Simulation summary

the MoV3 (110) surface (Fm-3m) (4.2 Å film) was studied in DFT-PBEsol, where its density of states within about 0.2 eV of the Fermi level equals 1.612 states/eV per atom.
Within DFT-r2SCAN, Zn2WTi3 (P4/mmm) is found to have a density of states within about 0.4 eV of the Fermi level of 0.829 states/eV per atom.
Within DFT-r2SCAN, the Sb_Zn defect (next to 3 S and 1 Te) in Zn4SSeTe2 (R3m) (1 in 16) is found to have a net spin moment of the cell of 1 μB and a largest spin moment on one atom of 0.335 μB.
Within DFT-HSE06, the Cu_Pt defect in PtZr2Si2 (P4/mbm) (1 in 6) is found to have a density of states within about 0.4 eV of the Fermi level of 0.314 states/eV per atom.
Within DFT (LDA), the Al2Ti (100) surface (Pmmn) (7.7 Å film) is found to have a density of states within about 0.2 eV of the Fermi level of 0.920 states/eV per atom.
BiLa6Se5 (C2/m) was studied in DFT-PBEsol, where its elastic Debye temperature equals 243.5 K.
Experiment gives undoped Sc2S3 (Fddd) a band gap of 2.8 eV. The O_i^0 defect in Sc2S3 (C2/c) (30-atom cell) was studied in DFT-HSE06, where its computed widest gap near the Fermi level equals 2.154 eV and its computed gap between filled and empty levels equals 2.154 eV.
The In_V defect in VFr2Br6 (Fm-3m) (1 in 4) was studied in rMS-RPBEl (remark: doubtful: it includes the strain energy of another functional's geometry), where its substitution energy equals 0.33 eV.
A 2D sheet of AlGaSe3 (C2/m) (2 layers) was studied in PBEsol+D3(BJ), where its ionization potential equals 5.99 eV.
In the lab, undoped MgSe (zincblende, F-43m) shows a band gap of 4.0 eV. Er substituting for Mg in zinc-blende MgSe (F-43m) (1 in 27) was studied in LC-ωPBE (remark: doubtful), where its computed widest gap near the Fermi level equals 4.549 eV, its computed gap between filled and empty levels equals 4.549 eV and its net spin moment of the cell equals 2 μB.
O substituting for N in Mo3Ni2N (P4132) (1 in 4) was studied in DFT-PBEsol (remark: doubtful: the average over energy may be far from the value at the Fermi level itself, and can even change the other way), where its density of states within about 0.4 eV of the Fermi level equals 0.608 states/eV per atom.
Within DFT-PBEsol, the rutile RuO2 (100) surface (8.9 Å film) is found to have a mean distance to the nearest neighbour of 1.911 Å, a distance between the film's outermost nuclei of 8.635 Å and a shortest distance between two atoms of 1.890 Å.
Ta substituting for Ti in TiNi2Sn (Fm-3m) (1 in 8) was studied in optPBE-vdW, where its substitution energy equals 0.92 eV.
Within DFT-HSE06, the Zn2HgSe2Te (11-20) surface (P3m1) (8.4 Å film) is found to have a surface energy of 0.20 J/m².
The Pd_Pt defect in Pt2YGe (P63/mmc) (1 in 16) was studied in rev-vdW-DF2, where its density of states within about 0.4 eV of the Fermi level equals 0.407 states/eV per atom.
Within DFT-PBEsol, a neutral Sn vacancy in CdAl2SnO6 (R3) (40-atom cell, from the pure elements) is found to have a defect formation energy of 10.02 eV.
Within DFT-PBEsol, the NiBaSb (001) surface (P213) (13.6 Å film) is found to have a work function of 3.22 eV.
The (11-20) surface of BaPdZn2 (R3m) (4.4 Å film) was studied in r2SCAN+SOC (remark: doubtful: it includes the strain energy of another functional's geometry), where its surface energy equals 0.75 J/m².
the Ga4InPAs4 (11-20) surface (R3m) (4.0 Å film) was studied in DFT-HSE06, where its computed smallest direct gap equals 2.474 eV.
Experimentally, TiS3 (P21/m) has an optical gap of 1.07 eV (at an unstated temperature, from the photocurrent's spectrum, on interconnected ribbons). TiS3 (P21/m) was studied in HSE06+D3(BJ), where its computed widest gap near the Fermi level equals 1.083 eV and its computed gap between filled and empty levels equals 1.083 eV.
Within DFT-r2SCAN, the Na_Ba defect (12-fold site) in Ti4Ba3O9 (R-3m) (1 in 6) is found to have a density of states within about 0.4 eV of the Fermi level of 0.279 states/eV per atom, a spin polarisation near the Fermi level of 74.04 %, a net spin moment of the cell of 6.99 μB and a largest spin moment on one atom of 0.663 μB.
Within HISS+SOC, MnAl12 (Im-3) is found to have a density of states within about 0.4 eV of the Fermi level of 0.213 states/eV per atom.
The In_Sn defect (site 2 of 4) in Sn4Pb2Se5Te (P3m1) (1 in 12) was studied in DFT-PBEsol (remark: doubtful), where its substitution energy equals 0.24 eV.
Within r2SCAN+D3(BJ), ordered Cd0.75Hg0.25O (Pmmm) is found to have a mean distance from Cd to its 2 nearest neighbours of 2.351 Å.
Within r2SCAN+rVV10, the Al4CuAg (11-20) surface (P3m1) (4.2 Å film) (remark: doubtful: the cells may differ in a second way, such as a distortion that only some of them made, so their differences needn't come from the stated change) is found to have a density of states within about 0.2 eV of the Fermi level of 0.434 states/eV per atom.
Te substituting for Br in Fr4ClBr3 (Pm-3m) (1 in 12) was studied in r2SCAN+D3(BJ)-ATM, where its computed widest gap near the Fermi level equals 2.546 eV and its computed gap between filled and empty levels equals 0.535 eV.
the Co3PdSiGe3 (010) surface (Cm) (7.1 Å film) was studied in DFT-r2SCAN, where its density of states within about 0.2 eV of the Fermi level equals 0.626 states/eV per atom.
Within DFT-r2SCAN, MnRuBi4 (P2/m) is found to have an energy of formation of 0.10 eV per atom.
The Sb_Y defect in hexagonal YSi2 (1 in 8) was studied in DFT-PBEsol (remark: doubtful), where its substitution energy equals 4.10 eV.
the AgRbF2 (10-10) surface (R-3m) (3.5 Å film) was studied in HSE03, where its electron affinity equals 2.30 eV.
Within optB88-vdW, Cu substituting for Te (site 4 of 5) in In7Te10 (R32) (1 in 20) is found to have a computed widest gap near the Fermi level of 0.371 eV and a computed gap between filled and empty levels of 0.000 eV.
Within optPBE-vdW, Rh3W (P63/mmc) is found to have a density of states within about 0.4 eV of the Fermi level of 0.725 states/eV per atom.